First-principles data

With MACE-MPA-0 (machine-learned potential), we obtain for ScPtNiGa (P-6m2) a bulk modulus of 129 GPa.
Calculations on Mg2PdAu8 (C2/m) with EAM (force field) yield a bulk modulus of 134 GPa.
Calculations on Y2CuAl3 intermetallic (P3m1, no. 156) with PET-OMat-S (machine-learned potential) yield a bulk modulus of 74 GPa.
When Fe3Al (Fm-3m) is measured, the bulk modulus is 147 GPa (sound velocities). Calculations on L12 triiron aluminide with GGA-PBEsol yield a bulk modulus of 180 GPa.
Calculations on Ca2Pd2Cu intermetallic (Immm, no. 71) with GGA-PBEsol yield a bulk modulus of 75 GPa.
Calculations on RuCo2Ni intermetallic (P4/mmm, no. 123) with SevenNet-l3i5 (machine-learned potential) yield a bulk modulus of 272 GPa.
With GGA-PBEsol, we obtain for Ba2CaMg3 intermetallic (P4/mmm, no. 123) a bulk modulus of 20 GPa.
Calculations on Pt4Zn3Au intermetallic (Fmm2, no. 42) with GGA-PBEsol yield a bulk modulus of 198 GPa.
Calculations on Ba3Se2Po (P-3m1, no. 164) with PET-MAD-S 1.6+D3(BJ) (machine-learned potential) yield a bulk modulus of 38 GPa.
With PET-OMat-S (machine-learned potential), we obtain for Sc6S5 (C2/m) a bulk modulus of 85 GPa.
With MEAM (force field), we obtain for Mn4Fe4Co intermetallic (I4/mmm, no. 139) a bulk modulus of 161 GPa.
Calculations on WSnS4 (tungsten tin sulfide) (Pmmn, no. 59) with rVV10 yield a bulk modulus of 38 GPa.